{"formula": "beta-InSe", "sg": "P63/mmc", "xc": "PBE+D3(BJ)", "K0 [GPa]": 26, "experiment": "InSe (3-layer polytype, R3m): bulk modulus = 35 GPa (ultrasonic measurement)"}
{"formula": "orthorhombic ordered Ba0.8Ca0.2ZrO3", "sg": "Cmmm", "case": "-1% uniaxial strain along [001]", "xc": "PET-OMat-S (machine-learned potential)", "mean atomic volume [Å^3/atom]": 14.9}
{"formula": "trigonal ordered In0.5Ga0.5N", "sg": "P3m1", "case": "+2.4% biaxial strain in the (0001) plane", "xc": "PBEsol", "remark": "doubtful: the gap is so narrow that the bands may be inverted", "mh* (harmonic average over directions) [m₀]": 0.118}
{"formula": "trigonal C5Si", "sg": "P3m1", "case": "-1.5% biaxial strain in the (0001) plane", "xc": "GW (G0W0 from PBE)", "calculated electronic band gap [eV]": 1.68}
{"formula": "trigonal HfTe2", "sg": "P-3m1", "xc": "LDA", "electronic density of states near the Fermi level (within about 0.2 eV) [states/eV per atom]": 0.314, "avg. Fermi velocity vF [10⁵ m/s]": 5.609}
{"formula": "tetragonal Ca4ZnO5", "sg": "I4/mmm", "xc": "PBE", "remark": "without LO-TO splitting", "highest phonon wavenumber at q = 0 (without LO–TO splitting) [cm^-1]": 599}
{"formula": "orthorhombic ordered Mg0.5Hg0.5F2", "sg": "Cmmm", "case": "+1.6% biaxial strain in the (100) plane, other dimensions held", "xc": "LDA", "calculated electronic band gap [eV]": 2.04}
{"formula": "gamma-MoC", "sg": "P-6m2", "case": "+0.5% uniaxial strain along [0001]", "xc": "MACE-MPA-0 (machine-learned potential)", "wavenumber of the lowest-lying optical phonon at the Brillouin zone centre (negative if imaginary) [cm^-1]": 440.3}
{"formula": "monoclinic ordered GeS0.125Se0.875", "sg": "Pm", "xc": "rev-vdW-DF2", "formation energy [eV per atom]": -0.27}
{"formula": "monoclinic LaYLu2O6", "sg": "Pm", "case": "+2% uniaxial strain along [100], other dimensions held", "xc": "revPBE", "mh* (harmonic average over directions) [m₀]": 1.093}
{"formula": "rhombohedral ordered In0.6Ga0.4Sb", "sg": "R3m", "case": "-1% biaxial strain in the (0001) plane", "xc": "PBEsol", "electronic density of states near the Fermi level (within about 0.2 eV) [states/eV per atom]": 0.032, "elastic strain energy [meV per atom]": 1.963, "average of the two in-plane principal stresses (tension taken as positive) [GPa]": -0.966}
{"formula": "ZrPtSe4", "sg": "P-3m1", "xc": "PBE", "electronic density of states near the Fermi level (within about 0.4 eV) [states/eV per atom]": 0.178}
{"formula": "ordered In0.5Ga0.5Se", "case": "two-dimensional (2D) nanosheet, on the lattice of InGaS2", "xc": "WC", "calculated electronic band gap [eV]": 1.67}
{"formula": "V5B2Si", "sg": "I4/mcm", "case": "+2% uniaxial strain along [110]", "xc": "PBE", "calculated electronic band gap [eV]": 0.00}
{"formula": "tetragonal Al2NP", "sg": "P-4m2", "xc": "PBE", "K0 [GPa]": 119}
{"formula": "monoclinic Na2H2OS", "sg": "Pm", "xc": "PBE+U", "mean atomic volume [Å^3/atom]": 15.0}